Calculated properties

In experiments on CdMgC2O6 (R-3), the volume is 10.30 Å³/atom (diffraction). With r²SCAN, we obtain for cadmium dolomite (CdMgC2O6) a volume of 10.3 Å³/atom.
With MACE-MPA-0 (machine-learned potential), we obtain for KAgAcScSe4 (P2/m, monoclinic) a volume of 27.9 Å³/atom.
With PET-OMat-S (machine-learned potential), we obtain for GeN (Pnnm, orthorhombic) a volume of 15.0 Å³/atom.
Calculations on Pb2NH (P-3m1, trigonal) with PBEsol yield a volume of 16.9 Å³/atom.
Calculations on HgAs2S4 (C2/m, monoclinic) with HSE06 yield a volume of 24.4 Å³/atom.
In experiments on AgAlSe2 (I-42d), the volume is 23.83 Å³/atom (diffraction). With PBEsol, we obtain for chalcopyrite AgAlSe2 (I-42d, tetragonal) a volume of 24.1 Å³/atom.
With r²SCAN+rVV10, we obtain for Sr2TaNO3 (Cmcm) (-1.2% biaxial strain in the (010) plane) a volume of 14.4 Å³/atom.
With r²SCAN, we obtain for Hg2Ge2P3As (C2, monoclinic) a volume of 23.1 Å³/atom.
Calculations on MgNbZn2 (Fm-3m, cubic) with LDA yield a volume of 15.3 Å³/atom.
With PET-OMat-S (machine-learned potential), we obtain for NaIrSe2 (P-3m1, trigonal) a volume of 21.2 Å³/atom.
With PBEsol, we obtain for Ti2Rh2CoNi3 (Fmmm, orthorhombic) a volume of 12.1 Å³/atom.
Calculations on CaBi2O6 (P-31m, trigonal) with r²SCAN yield a volume of 14.7 Å³/atom.
Calculations on AgTeF6 (Fm-3m, cubic) with HSE06 yield a volume of 20.8 Å³/atom.
With PBEsol, we obtain for InBN2 (P-4m2) a volume of 9.9 Å³/atom.
Calculations on NiPtGe (F-43m, cubic) with SCAN yield a volume of 14.6 Å³/atom.
With LDA, we obtain for CaPb2Te3 (Immm, orthorhombic) a volume of 31.7 Å³/atom.